Simulation summary

Compound	Symmetry	Case	Method	Remark	Result	expt.
hexagonal Hf<sub>6</sub>HgBi<sub>2</sub>	No. 189	-	r²SCAN+rVV10	-	calculated band gap 0.00 eV	-
monoclinic BaAuAg	No. 12	-	SevenNet-l3i5 (machine-learned potential)	-	frequency of the lowest Γ-point optical mode (negative values denote imaginary frequencies) 23.41 1/cm	-
Sc4PbTe3	Pm-3m	-	GAM	-	density of electronic states g(E) within roughly 0.2 eV on either side of the Fermi level 0.575 states/eV per atom; modulus of rigidity (Hill average) 23.11 GPa; Hill-averaged Young's modulus 60.61 GPa; second-order elastic constant C<sub>11</sub> 123.7 GPa; second-order elastic constant C<sub>12</sub> 18.37 GPa; second-order elastic constant C<sub>44</sub> 12.32 GPa	-
tetragonal Ca<sub>2</sub>TiO<sub>4</sub>	No. 91	+0.5% uniaxial strain along [001]	rigid-ion Morse (force field)	-	mean atomic volume 13.8 A^3/atom	-
trigonal Tl<sub>2</sub>WF<sub>6</sub>	No. 164	-	AM05	-	calculated band gap 0.00 eV	-
beta-HgS	-	-	r²SCAN+D3(BJ)	doubtful	mean atomic volume 25.8 A^3/atom	volume = 25.05 Å³/atom (diffraction)
ReSnS2Se2	P-3m1	-	HSE06	doubtful: it includes the strain energy of another functional's geometry	E<sub>f</sub> -0.22 eV/atom	-
rhombohedral Sc<sub>2</sub>GeO<sub>4</sub>	No. 166	-	r2SCAN	-	electron band mass 0.63 mₑ	-
trigonal Mg<sub>3</sub>STe<sub>2</sub>	No. 156	-	PBEsol	-	frequency of the lowest Γ-point optical mode (negative values denote imaginary frequencies) 23.25 1/cm; average ε<sub>∞</sub> 5.260; directionally averaged long-wavelength refractive index 2.293	-
rhombohedral Pb<sub>4</sub>Sn<sub>4</sub>SeTe<sub>7</sub>	No. 160	at 6 GPa	HSE06	-	calculated lowest direct bandgap 0.276 eV	-
trigonal Zn<sub>6</sub>STe<sub>5</sub>	No. 156	+1.5% biaxial strain in the (10-10) plane	HSE06	-	unit-cell edge length c 21.27 Å; ρ<sub>calc</sub> 5.260 g/cm3; average distance from each atom to its closest neighbor 2.583 Å; shortest center-to-vertex distance in the Zn coordination polyhedron 2.369 Å; maximum first-shell bond length around zinc 2.689 Å; ε<sub>zz</sub> (z normal to the (10-10) plane) -1.114 %	-
monoclinic Mn<sub>2</sub>V<sub>2</sub>Se<sub>3</sub>S<sub>3</sub>	No. 6	on the lattice of Co2V2Se3S3	r2SCAN	-	magnetization M 1.13 μB/atom	-
rhombohedral ScZn<sub>2</sub>SbO<sub>6</sub>	No. 146	-	optB88-vdW	-	mean atomic volume 11.5 A^3/atom	-
tetragonal Y<sub>4</sub>InS<sub>3</sub>	No. 139	-	PBEsol	-	calculated band gap 0.00 eV	-
cubic NbCoCu<sub>4</sub>	No. 216	-	MACE-MPA-0 (machine-learned potential)	-	mean atomic volume 12.7 A^3/atom	-
tetragonal V<sub>6</sub>AlGa	No. 115	-	PBEsol+DMFT	-	maximum dynamically screened moment of a d shell in the paramagnetic state 0.508 μ_B; largest instantaneous d-shell moment m<sub>inst</sub> 1.955 μ_B; quasiparticle mass enhancement factor m*/m<sub>b</sub> 1.424	-